Calculated properties

formula & symmetry & case & expt. & method & remark & result \\
\hline
ordered Sn$_{0.125}$Ge$_{0.875}$ & Cm, #8 & ε$_{biax}$ = -2% in the (001) plane & - & CHGNet 0.3.0 (machine-learned potential) & - & energy relative to the unstrained structure 1.315 meV atom⁻¹; mean in-plane normal stress in the tension-positive convention -0.353 GPa \\
ordered NiGe$_{0.5}$Si$_{0.5}$ & Pmc2$_{1}$, #26 & ε$_{biax}$ = +2.4% in the (001) plane & - & DFT (LDA) & - & D(E) averaged from about 0.2 eV below to about 0.2 eV above E$_{F}$ 0.318 states/eV per atom \\
TaOsHgZn & P4mm, #99 & under an applied pressure of 8 GPa & - & revTPSS & - & D(E) averaged from about 0.2 eV below to about 0.2 eV above E$_{F}$ 0.484 states/eV per atom; average Fermi velocity 4.582 10⁵ m/s \\
TiSi$_{3}$O$_{8}$ & C2, #5 & constrained to the GeSi$_{3}$O$_{8}$ lattice & - & PBE0 & - & calculated energy gap 6.91 eV \\
SmCo2Ge2 & I4/mmm & -0.8% biaxial strain in the (001) plane & - & DFT-PBEsol & - & D(E) averaged from about 0.2 eV below to about 0.2 eV above E$_{F}$ 1.975 states/eV per atom; near-E$_{F}$ spin polarization 74.17 %; largest atomic spin magnetic moment 5.373 Bohr magnetons; energy relative to the unstrained structure 1.368 meV atom⁻¹; mean in-plane normal stress in the tension-positive convention -1.657 GPa \\
PdNi$_{3}$ & Cmmm, #65 & [001] axis strained uniaxially by -1% & - & DFT-PBE & - & lattice parameter a 5.150 Å; unit-cell parameter b 7.248 Å; c lattice constant 2.594 Å; volumetric mass density 9.689 g/cm³; average distance from each atom to its closest neighbor 2.574 Å; shortest bond length from Ni to its first coordination sphere 2.574 Å \\
In3AlGa2Se6 & - & sheet, +4.8% biaxial strain in its plane & - & DFT-PBEsol & - & reciprocal of the direction-averaged inverse hole effective mass 1.588 m_e; energy relative to the unstrained structure 32.26 meV atom⁻¹; mean in-plane stress (σ$_{xx}$ + σ$_{yy}$)/2 (negative in compression) 3.051 N/m \\
ordered Zn$_{0.5}$Cd$_{0.5}$O & P4/mmm, #123 & - & - & DFT-PBE & - & N(E$_{F}$) 0.044 states/eV per atom \\
TaVO$_{5}$ & Cm, #8 & - & TaVO5 (Pnma): volume 16.19 Å³/atom (diffraction) & PET-OMAD-S (machine-learned potential) & - & average volume per atom 12.9 Å³/atom \\
hR6-CaSi$_{2}$ & - & - & formation enthalpy -151.04 kJ/mol, or -0.52181 eV/atom & vdW-DF & - & heat of formation -0.42 eV per atom \\
AgSn$_{3}$ & Cmmm, #65 & - & - & DFT-PBEsol & - & heat of formation 0.06 eV per atom \\
BaBiO2Cl & Cmcm & - & - & PET-OMat-S (machine-learned potential) & without LO-TO splitting & top zone-centre optical mode 545 1/cm \\
ordered W$_{0.5}$Mo$_{0.5}$O$_{3}$ & - & freestanding sheet, both in-plane lattice constants changed by +1.5% & - & DFT-HSE06 & doubtful & IP 8.99 eV \\
WTi$_{3}$O$_{8}$ & C2/m, #12 & - & - & DFT (LDA) & - & magnetic moment per atom 0.00 μB/atom \\
Pb$_{2}$ZrTiO$_{6}$ & P4/mmm, #123 & - & - & DFT (LDA) & without LO-TO splitting & top zone-centre optical mode 776 1/cm \\
Cd3MnTe4 & Pmm2 & +4.5% biaxial strain in the (001) plane & - & DFT (LDA) & - & electron band mass 0.09 m_e \\
Li$_{4}$MnCo$_{3}$O$_{8}$ & R-3m, #166 & ε$_{biax}$ = -3% in the (0001) plane & - & optB88-vdW & doubtful & D(E) averaged from about 0.4 eV below to about 0.4 eV above E$_{F}$ 0.265 states/eV per atom \\
Zn3InAlO6 & R3m & -1% biaxial strain in the (0001) plane & - & DFT (LDA) & - & calculated energy gap 1.40 eV \\
RuCu$_{2}$Co$_{3}$ & P3m1, #156 & - & - & DFT-PBE & - & heat of formation 0.12 eV per atom \\
Zn5S4Se & Cm & - & - & DFT-PBEsol & - & volumetric mass density 4.467 g/cm³; average distance from each atom to its closest neighbor 2.331 Å; lattice parameter a 12.70 Å; unit-cell parameter b 3.830 Å; c lattice constant 9.382 Å; β angle of the conventional unit cell 119.5 degrees \\
MgZn4O5 & C2/m & +0.75% uniaxial strain along [001] & - & DFT-r2SCAN & - & lattice parameter a 9.981 Å; unit-cell parameter b 3.006 Å; c lattice constant 7.425 Å; volumetric mass density 6.282 g/cm³; average distance from each atom to its closest neighbor 2.118 Å; shortest bond length from O to its first coordination sphere 2.108 Å \\
Sn2SSe3 & C2/m & -1% biaxial strain in the (100) plane & - & PBE+D3(BJ) & - & lattice parameter a 24.97 Å; unit-cell parameter b 3.763 Å; c lattice constant 6.508 Å; volumetric mass density 5.695 g/cm³; average distance from each atom to its closest neighbor 2.670 Å; shortest bond length from Se to its first coordination sphere 2.704 Å \\
ZrTi$_{2}$N$_{2}$O & I4mm, #107 & - & - & MACE-MPA-0 (machine-learned potential) & without LO-TO splitting & top zone-centre optical mode 545 1/cm \\
CoAs & Pnma, #62 & - & formation enthalpy -40.6 kJ/mol (298.15 K) & DFT-PBEsol & - & heat of formation -0.37 eV per atom \\
SnO & - & freestanding sheet & - & r2SCAN+D3(BJ) & - & CBM depth below vacuum 2.39 eV \\
rock salt MgS & Fm-3m, #225 & - & - & GLLB-SC & - & calculated smallest direct gap 6.348 eV \\
Si3CGe2 & P3m1 & -1.5% biaxial strain in the (10-10) plane & - & PET-OMAD-S (machine-learned potential) & - & average volume per atom 16.9 Å³/atom \\
Pb$_{2}$HfTiO$_{6}$ & P4/mmm, #123 & - & - & WC & doubtful: it includes the strain energy of another functional's geometry & heat of formation -2.44 eV per atom \\
4H-Si & P6$_{3}$/mmc, #194 & - & Si (Fd-3m): band gap 1.11 eV (300 K) & DFT (LDA) & - & calculated energy gap 0.43 eV \\
Sc$_{3}$AlB$_{2}$N$_{6}$ & Cm, #8 & - & - & DFT-r2SCAN & - & electron band mass 1.58 m_e \\
KScF$_{4}$ & I-4m2, #119 & - & - & DFT (LDA) & - & heat of formation -3.66 eV per atom \\
HfZrWC & P-6m2, #187 & - & - & MACE-MPA-0 (machine-learned potential) & - & heat of formation -0.28 eV per atom \\